PET-MAD-S 1.6 (machine-learned potential) predicts that MgCo2O4 [Pmmn] has a V/N of 9.5 Å3/atom.
AM05 gives Pt4GeV [P-6m2] a V/N of 14.7 Å3/atom.
DFT (r2SCAN) gives D022 TaPd3 [I4/mmm] a V/N of 15.2 Å3/atom. Measurements on it find a volume of 15.01 Å³/atom (diffraction).
PET-OMat-S (machine-learned potential) predicts that HfSi3O8 [Fmm2] (at 3 GPa) has a V/N of 20.1 Å3/atom.
SevenNet-l3i5 (machine-learned potential) gives LaTiO₂Se [P4/mmm, No. 123] a V/N of 16.3 Å3/atom.
GFN1-xTB (tight binding) predicts that SnSi₂ [Imma, No. 74] has a V/N of 24.7 Å3/atom.
r2SCAN+D3(BJ)-ATM gives cubic ruthenium diselenide a V/N of 17.6 Å3/atom. Measurements on RuSe2 (Pa-3) find a volume of 17.42 Å³/atom (diffraction).
AM05 gives ScAlP₂ [P3m1, No. 156] (at 4 GPa) a V/N of 21.9 Å3/atom.
rigid-ion Morse (force field) predicts that GeSi₂O₆ [C2, No. 5] has a V/N of 13.7 Å3/atom.
PET-OMAD-S (machine-learned potential) gives Cu₆GaSn [Pmm2, No. 25] (+1.6% equibiaxial strain in (001)) a V/N of 13.1 Å3/atom.
DFT (PBE) gives NiP₃ (nickel triphosphide) [Im-3, No. 204] a V/N of 15.2 Å3/atom. Experimentally, NiP3 (Im-3) has a volume of 14.92 Å³/atom (diffraction).
DFT (PBE) predicts that CoPdNi2Ge4 [Pm] has a V/N of 14.4 Å3/atom.